Lattice constant a, by material and method

hexagonal Ge2Bi2Te5 (P-3m1)
- calculated, r2SCAN+rVV10: 4.301 Å
- expt.: 4.299 Å (trigonal, XRD)
- expt.: 4.281 Å (trigonal, 87 K)
- expt.: 4.3 Å (trigonal, 293 K)

Ba2N (R-3m)
- calculated, DFT (PBEsol): 3.941 Å
- calculated, r2SCAN meta-GGA: 4.011 Å
- calculated, DFT (PBE): 4.025 Å
- expt.: 4.029 Å (293 K)

collapsed tetragonal LaFe2As2 (I4/mmm)
- calculated, DFT (PBEsol): 3.95 Å
- expt.: 3.938 Å (polycrystal, 295 K, powder X-ray diffraction)
- expt.: 3.938 Å (ThCr2Si2 type)

Li2Pt (P6/mmm)
- calculated, DFT (PBEsol): 4.138 Å
- expt.: 4.189 Å (powder X-ray diffraction)
- expt.: 4.2 Å (diffraction)